DFT results

| crystal | space group | case | lab value | method | remark | calculated direct gap E_g,dir [eV] |
|---|---|---|---|---|---|---|
| GeTe | - | (11-20) surface slab, about 8 Å thick, with Pb for the outermost Ge | - | r2SCAN+rVV10 | - | 0.724 |
| 2H-SnS2 | P-3m1 | sheet, 3 layers | bulk SnS2 (P-3m1): smallest direct gap = 2.88 eV (optical measurement) | PBE+D3(BJ) | - | 1.721 |
| hexagonal LaCl3 | P63/m | - | optical gap = 6.53 eV (10 K, luminescence excitation spectrum) | HSE | - | 5.838 |
| monoclinic BiS2 | C2/m | (0 0 1) face, 4.4 Å film | - | PBE0@PBE | - | 3.061 |
| monoclinic Ga2O3 | - | (1 0 0) face, 6.1 Å film | bulk Ga2O3 (β, C2/m): smallest direct gap = 4.9 eV (ARPES) | r²SCAN | - | 2.654 |
| orthorhombic Ge2SSe | Pmc21 | - | Ge2SSe (alloy, Pnma): smallest direct gap = 1.38 eV (polarised absorption and photoreflectance) | optB88-vdW | - | 1.134 |
| monoclinic Ga2InP2As | Cm | - | - | vdW-DF | - | 0.990 |
| wurtzite GaN | P63mc | (10-10) face, 11.0 Å film | bulk GaN (wurtzite, P63mc): band gap = 3.45 eV (298 K) | GGA-PBEsol | - | 1.615 |
| monoclinic HfLi2O3 | C2/m | (1 0 0) face, 9.3 Å film | - | GGA-PBEsol | - | 4.621 |
| tetragonal LiBGeO4 | I-4 | (1 0 0) face, 4.5 Å film | - | r²SCAN | - | 2.938 |
| orthorhombic AlAgLi2N2 | Pmn21 | (1 0 0) face, 9.7 Å film | - | GGA-PBE | doubtful: the cells may differ in a second way, such as a distortion that only some of them made, so their differences needn't come from the stated change | 0.956 |
| orthorhombic GeSiO4 | Cmmm | (1 0 0) face, 6.1 Å film | - | GGA-PBE | - | 3.089 |
| monoclinic In4TeSeS2 | Pm | - | - | HSE06@PBE | - | 1.067 |
| NaBiSSe | Pmn21 | (100) surface, 8.4 Å film | - | PBE0@PBE | - | 1.940 |
| 2H-WTe2 | - | isolated sheet, 1 layer | - | vdW-DF2 | - | 1.091 |
| trigonal In2CO | P3m1 | (11-20) face, 7.4 Å film | - | PW91 | doubtful: the gap is so narrow that the bands may be crossed or inverted | 0.159 |
| trigonal AlGaIn2N4 | P3m1 | (11-20) face, 5.1 Å film | - | PBE0@PBE | - | 2.298 |
| rhombohedral Na2HCl | R-3m | - | - | HSE06@PBE | - | 5.204 |
| hexagonal MoSeTe | P63mc | isolated sheet, 1 layer | - | PBE+D3(BJ) | - | 1.383 |
| YLuCl6 | C2 | sheet, 3 layers | - | HSE06@PBE | - | 6.403 |
| In2Ga3P5 | R3m | (11-20) surface, 7.9 Å film | Ga0.6In0.4P (alloy, F-43m): optical gap = 1.85 eV (approximate, 3.5-4 nm film made by ion implantation on GaP(111), optical absorption) | GGA-PBEsol | - | 1.598 |
| orthorhombic Cd3SeS2 | Cmc21 | (1 1 0) face, 6.3 Å film | - | HSE06@PBE | - | 2.799 |
| rhombohedral SbI3 | R-3 | sheet, 2 layers | bulk SbI3 (R-3): band gap = 2.3 eV | PBE+D3(BJ) | - | 2.123 |
| rhombohedral AlLiPI | R3m | (11-20) face, 4.2 Å film | - | GGA-PBE | doubtful: the cells may differ in a second way, such as a distortion that only some of them made, so their differences needn't come from the stated change | 2.341 |